Task: estimate the r2SCAN+rVV10 result for the (110) facet of Ta3WMn2 [#123] (film thickness 8.7 Å).
Answer: density of states within about 0.2 eV of the Fermi energy 0.761 states/eV per atom

Q: What does DFT-LDA give for the (001) surface of TaRh2 [Cmcm] (9.7 Å film)?
A: The density of states within about 0.2 eV of the Fermi energy is 0.698 states/eV per atom.

Task: estimate the r2SCAN meta-GGA result for the (10-10) facet of h-ScRuSi (film thickness 5.9 Å).
Answer: density of states within about 0.2 eV of the Fermi energy 0.765 states/eV per atom

Q: What does PBEsol+SOC give for the (111) facet of CmO2 [#225] (film thickness 9.3 Å) (remark: doubtful)?
A: The density of states within about 0.2 eV of the Fermi energy is 0.622 states/eV per atom.

Task: estimate the DFT (PBEsol) result for the (100) facet of CaZn2Sn2 [#139] (film thickness 4.5 Å).
Answer: density of states within about 0.2 eV of the Fermi energy 0.383 states/eV per atom

Task: estimate the PBEsol+U result for NdCoAsO [P4/nmm].
Answer: density of states within about 0.2 eV of the Fermi energy 0.251 states/eV per atom, electron spin polarization in an energy window around E_F 34.18 % and highest spin magnetic moment among all atomic sites 2.841 Bohr magnetons
In experiments on it, the ordered moment is 1.39 μB (tetragonal ZrCuSiAs type, for Nd, 0.3 K, powder neutron diffraction).

Task: estimate the r2SCAN+SOC result for the (11-20) facet of ZrNbRuC [#187] (film thickness 7.8 Å).
Answer: density of states within about 0.2 eV of the Fermi energy 0.498 states/eV per atom

Task: estimate the DFT-LDA result for the (110) facet of Ti5Mo3 [#123] (film thickness 11.2 Å).
Answer: density of states within about 0.2 eV of the Fermi energy 1.424 states/eV per atom

Task: estimate the r2SCAN+D4 result for RbCuFCl2 [#140].
Answer: density of states within about 0.2 eV of the Fermi energy 0.211 states/eV per atom

Q: What does HSE06 hybrid DFT give for TaTi2SiC4 [#156]?
A: The density of states within about 0.2 eV of the Fermi energy is 0.204 states/eV per atom.

Q: What does HISS give for the (110) facet of ZnInSn [#216] (film thickness 4.6 Å) (remark: doubtful)?
A: The density of states within about 0.2 eV of the Fermi energy is 0.459 states/eV per atom.

Task: estimate the optB88-vdW result for Hf6ZrTi2 [#191].
Answer: density of states within about 0.2 eV of the Fermi energy 0.957 states/eV per atom

Q: What does HSE12s give for HfZrW2C4 [#12]?
A: The density of states within about 0.2 eV of the Fermi energy is 0.234 states/eV per atom.

Task: estimate the DFT (PBEsol) result for a film with its surfaces parallel to the (100) planes of Fe10Si (ca. 10 Å thick, outermost iron exchanged for cobalt).
Answer: density of states within about 0.2 eV of the Fermi energy 0.925 states/eV per atom, electron spin polarization in an energy window around E_F -14.28 % and highest spin magnetic moment among all atomic sites 2.777 Bohr magnetons

Task: estimate the HISS result for the (100) facet of Mg2HfGa5 [#139] (film thickness 10.0 Å).
Answer: density of states within about 0.2 eV of the Fermi energy 0.350 states/eV per atom

Task: estimate the r2SCAN meta-GGA result for the (110) surface of CoNi2Ga3 [P4/mmm] (8.0 Å film).
Answer: density of states within about 0.2 eV of the Fermi energy 0.546 states/eV per atom

Q: What does v2-sregTM give for the (110) facet of TaNb2Mo3 [#123] (film thickness 6.8 Å)?
A: The density of states within about 0.2 eV of the Fermi energy is 1.141 states/eV per atom.

Task: estimate the r2SCAN+SOC result for the (110) facet of IrRhIn2 [#225] (film thickness 9.1 Å) (remark: doubtful).
Answer: density of states within about 0.2 eV of the Fermi energy 0.487 states/eV per atom

Q: What does DFT (PBEsol) give for the (110) facet of Mg3Zn2In [#123] (film thickness 9.2 Å) (remark: doubtful)?
A: The density of states within about 0.2 eV of the Fermi energy is 0.475 states/eV per atom.

Task: estimate the r2SCAN+SOC result for the (110) facet of AuAg4 [#139] (film thickness 8.1 Å) (remark: doubtful).
Answer: density of states within about 0.2 eV of the Fermi energy 0.303 states/eV per atom

Task: estimate the r2SCAN meta-GGA result for In2AlN2As [#44].
Answer: density of states within about 0.2 eV of the Fermi energy 0.032 states/eV per atom

Task: estimate the optB88-vdW result for the (11-20) facet of HfTi2MoN4 [#164] (film thickness 5.9 Å) (remark: doubtful: the cells may differ in a second way, such as a distortion that only some of them made, so their differences needn't come from the stated change).
Answer: density of states within about 0.2 eV of the Fermi energy 0.407 states/eV per atom

Q: What does DFT-LDA give for Ba2IrO6 [#225]?
A: The density of states within about 0.2 eV of the Fermi energy is 0.585 states/eV per atom.

Q: What does vdW-DF-cx give for the (11-20) surface of CaIrGaAl [R3m] (12.8 Å film)?
A: The density of states within about 0.2 eV of the Fermi energy is 0.458 states/eV per atom.

Q: What does MS-PBEl give for the (100) surface of WPt3 [Pmmn] (9.1 Å film)?
A: The density of states within about 0.2 eV of the Fermi energy is 0.761 states/eV per atom.

Task: estimate the r2SCAN+rVV10 result for the (010) surface of NiAsS [Pca21] (11.2 Å film).
Answer: density of states within about 0.2 eV of the Fermi energy 0.550 states/eV per atom

Q: What does r2SCAN meta-GGA give for a film with its surfaces parallel to the (110) planes of Ti3Co2Cu (ca. 8 Å thick, outermost cobalt exchanged for ruthenium)?
A: The density of states within about 0.2 eV of the Fermi energy is 0.751 states/eV per atom.

Task: estimate the DFT (PBEsol) result for Ru4Rh3Ni [#187].
Answer: density of states within about 0.2 eV of the Fermi energy 1.162 states/eV per atom, Hill-averaged shear modulus G_H 146.1 GPa, Hill Young's modulus E_H 378.2 GPa, C11 539.6 GPa, C12 198.5 GPa and C13 179.8 GPa

Q: What does HSE06 hybrid DFT give for a film with its surfaces parallel to the (001) planes of VMo11 (around 13 Å thick, {110} surface in the parent cubic setting)?
A: The density of states within about 0.2 eV of the Fermi energy is 0.500 states/eV per atom.

Q: What does DFT (PBEsol) give for the (11-20) facet of Ag4Al3 [#166] (film thickness 5.8 Å) (remark: doubtful)?
A: The density of states within about 0.2 eV of the Fermi energy is 0.310 states/eV per atom.

Task: estimate the HSE06 hybrid DFT result for ZrPd2Zn2 [P4/mbm] (remark: doubtful).
Answer: density of states within about 0.2 eV of the Fermi energy 0.495 states/eV per atom

Q: What does r2SCAN meta-GGA give for the (100) facet of Sr2In3 [#43] (film thickness 5.6 Å)?
A: The density of states within about 0.2 eV of the Fermi energy is 0.718 states/eV per atom.